Computed values

DFT-PBEsol run on orthorhombic CdMgBaSb2 (F222, No. 22) finished: theoretical VBM–CBM gap = 0.0 eV
hybrid DFT (HSE06) run on rhombohedral Pd2Ti2GeSi (R3m, No. 160), biaxially strained by +2.4% in the (0001) plane finished: theoretical VBM–CBM gap = 0.8 eV
hybrid DFT (HSE06) run on Sr6Ag3AlSn2 (C2), +2% uniaxial strain along [001] finished: theoretical VBM–CBM gap = 0.0 eV
hybrid DFT (HSE06) run on orthorhombic Al3NPAs (Imm2, No. 44), uniaxially strained by +1% along [010] finished: theoretical VBM–CBM gap = 1.2 eV
DD-RSH-CAM run on delafossite AgAlO2 (R-3m), +1% biaxial strain in the (0001) plane finished: theoretical VBM–CBM gap = 3.4 eV; vs experiment: unstrained AgAlO2 (R-3m): optical gap = 3.6 eV (powder, diffuse reflectance)
hybrid DFT (HSE06) run on monoclinic SnAu (P21/m, No. 11) finished: theoretical VBM–CBM gap = 0.0 eV; vs experiment: SnAu (B8_1, P63/mmc): band gap = 0 eV (a metal, no gap)
HSE06+D3(BJ) run on rhombohedral PtNa2I6 (R-3, No. 148) finished: theoretical VBM–CBM gap = 1.6 eV
HSE12 run on hcp Ni (P63/mmc), +1.5% shear strain between [1-100] and [11-20] finished: theoretical VBM–CBM gap = 0.0 eV; vs experiment: unstrained Ni (Fm-3m): band gap = 0 eV (a metal, no gap)